First-principles data

* orthorhombic cobalt nickel silicide (CoNiSi2) [Pmn2_1], (100) surface plane, slab thickness = 6.3 Å: PET-OMat-S (machine-learned potential) surface energy per unit area 1.90 J/m2
* monoclinic ordered Cd0.5Zn0.5O [Cm], Mn atom occupying a Zn lattice site (Mn_Zn), 25% Mn-doped, at a (10-10) biaxial strain of +3% (ordered structure's axes): PBEsol+U net magnetic moment of the simulation cell (spin only) 4.984 Bohr magnetons, maximum atom-resolved spin moment 4.538 Bohr magnetons
* cubic V [Im-3m]: GGA-PBE lattice parameter along the a axis 2.997 Å, mass density 6.282 g/cc, mean NN distance 2.596 Å, average distance d_avg from V to the 8 nearest atoms 2.596 Å [expt.: a = 3.024 Å (bcc), density 5.96 g/cm³ (bcc, 298 K)]
* TiVSi4 [Amm2], (010) surface, 5.2 Å film: GGA-PBEsol surface energy per unit area 2.15 J/m2
* FeB-type TiSi(010) surface [Pnma], slab thickness = 9.1 Å: GGA-PBE work function φ 3.91 eV
* Cd2Sn3O8 [C2/m]: GGA-PBE bulk elastic modulus 103 GPa
* hexagonal ordered GaTe0.5Se0.5 [P6_3mc]: HSE06@PBE theoretical largest energy gap near the Fermi level 1.097 eV, theoretical energy separation between the highest filled and lowest empty states 1.097 eV [expt.: GaTe0.5Se0.5 (alloy, monoclinic, C2/m): band gap 1.8 eV (nanostructure, photoluminescence)]
* monoclinic GeSiAs2O [Cc]: GGA-PBEsol conduction-band effective mass 0.34 m_e